- TiCrN2 (#166): DFT-PBEsol volume 8.9 Å³ per atom
- PbTiTa2Se8 (#8): DFT-PBEsol volume 26.5 Å³ per atom
- WReS4 (#187), under 6 GPa pressure: optB88-vdW volume 16.8 Å³ per atom
- WSiGe (#153), uniaxial [0001] strain of +0.75%: DFT-r2SCAN volume 14.2 Å³ per atom
- Fe2Co2Ni (#160): MEAM (force field) volume 11.3 Å³ per atom
- NbW2Mo (P2/m), +1% biaxial strain in the (001) plane: SevenNet-0 (machine-learned potential) volume 16.7 Å³ per atom
- Sc2InAl3N6 (Amm2): DFT-PBE volume 10.4 Å³ per atom
- Pd4GeSi (#187): DFT-PBE volume 14.9 Å³ per atom
- silicon dioxide (SiO2) (#182), -1.2% (0001) biaxial strain: non-SCC DFTB (tight binding) volume 14.4 Å³ per atom; vs experiment: unstrained SiO2 (P3221): volume = 12.56 Å³/atom (298 K, diffraction)
- Zr2CSi (#59), under 3 GPa pressure: PET-OMat-S (machine-learned potential) volume 15.9 Å³ per atom
- Bi2TeSe (#156): optB88-vdW volume 34.2 Å³ per atom
- TaSnS4 (#187): rVV10 volume 21.6 Å³ per atom
- Pd (Fm-3m): DFT-r2SCAN volume 15.0 Å³ per atom; vs experiment: volume = 14.75 Å³/atom (diffraction)
- Fe2Ni (#12): MEAM (force field) volume 11.6 Å³ per atom
- Pb4S3Se (R-3m): DFT-PBE volume 27.8 Å³ per atom
- WTi3O8 (#12), +1% (001) biaxial strain: DFT-r2SCAN volume 10.8 Å³ per atom
- CaZnO2 (#65): DFT-PBEsol volume 15.0 Å³ per atom
- SnSi3C2Ge2 (P3m1), -2% biaxial strain in the (0001) plane: GFN1-xTB (tight binding) volume 17.0 Å³ per atom
- 8H-silicon carbide, uniaxial [11-20] strain of -0.75%: Tersoff (force field) volume 10.3 Å³ per atom; vs experiment: unstrained SiC (8-layer polytype, P63mc): volume = 10.34 Å³/atom (diffraction)
- HgZnSSe (P3m1): DFT-PBEsol volume 23.8 Å³ per atom
- MnFe3 (#221): PET-OMat-S (machine-learned potential) volume 11.1 Å³ per atom
- ZrTiCr2Fe2 (#38), -3% (010) biaxial strain: DFT-PBE volume 13.4 Å³ per atom
- Hg2SSe (R3m): DFT-PBEsol (remark: doubtful) volume 27.2 Å³ per atom
- hcp nickel, under 4.5 GPa pressure: SevenNet-l3i5 (machine-learned potential) volume 10.6 Å³ per atom; vs experiment: Ni (Fm-3m) at ambient pressure: volume = 10.94 Å³/atom (293 K, diffraction)
- Hf3ZrO8 (P-4m2): PET-OMAD-S (machine-learned potential) volume 10.9 Å³ per atom
- Hf3NiSi4 (#6): PET-OMat-S (machine-learned potential) volume 16.2 Å³ per atom
- AlBNP (P3m1): SCAN volume 11.4 Å³ per atom
- Cd2ZnSe3 (P3m1): MACE-MPA-0 (machine-learned potential) volume 28.0 Å³ per atom
- Ti4Co7Ge3Si3 (#160), -3% (0001) biaxial strain: DFT-r2SCAN volume 12.0 Å³ per atom
- HfSnSi2O8 (#47): PET-MAD-S 1.6+D3(BJ) (machine-learned potential) volume 9.9 Å³ per atom
- Ba2MnNiO6 (P4/mmm), +1% uniaxial strain along [110]: DFT-PBE volume 12.5 Å³ per atom
- indium (In) (#191): DFT-r2SCAN volume 27.0 Å³ per atom; vs experiment: In (I4/mmm): volume = 26.02 Å³/atom (diffraction)